Simulation summary

GGA-PBEsol gives Nb5V2 in #139 ((001) plane strained biaxially by -2.4%) a V/N of 15.9 Å^3/atom. r²SCAN predicts that Au3NO3Se in R3c has a V/N of 15.8 Å^3/atom. r2SCAN+D3(BJ) predicts that C3H3BrN2O3 in #11 ((100) plane strained biaxially by +1%) has a V/N of 11.9 Å^3/atom. r²SCAN gives Sc3CuGa3Ge2 in #189 a V/N of 17.2 Å^3/atom. r²SCAN predicts that MnZnS2 in #156 (AFM, alternating (10-10) planes) has a V/N of 20.5 Å^3/atom. PET-OMAD-S (machine-learned potential) gives TaRuCo2 in #123 (uniaxial strain ε = -1.2% along [100]) a V/N of 12.5 Å^3/atom. GGA-PBEsol predicts that Ni5Cu2Au2 in Immm (-2% biaxial strain in the (001) plane) has a V/N of 11.9 Å^3/atom. PET-OMAD-S (machine-learned potential) predicts that Zn3Sn3Se5Te in #12 has a V/N of 23.1 Å^3/atom. r²SCAN gives LiSc2BiO6 in R3 (-2.25% biaxial strain in the (0001) plane) a V/N of 11.6 Å^3/atom. WC predicts that GaAl3As4 in #160 ((0001) plane strained biaxially by -2%) has a V/N of 22.6 Å^3/atom. LDA predicts that Zr4GaB in #124 has a V/N of 17.4 Å^3/atom. GGA-PBEsol gives TiO2 in #152 a V/N of 19.6 Å^3/atom. In experiments on TiO2 (P42/mnm), the volume is 10.39 Å³/atom (diffraction). GGA-PBEsol gives TaCo2 in Cmcm a V/N of 12.3 Å^3/atom. Experiment gives TaCo2 (Fd-3m) a volume of 12.59 Å³/atom (diffraction). SCAN+rVV10 predicts that MgCdZnHgS4 in #25 has a V/N of 22.9 Å^3/atom. SevenNet-0 (machine-learned potential) predicts that KIrTe2 in #164 has a V/N of 29.3 Å^3/atom. GGA-PBEsol predicts that Ti2NbCo6Ni3 in #160 ((11-20) plane strained biaxially by +0.5%) has a V/N of 11.4 Å^3/atom.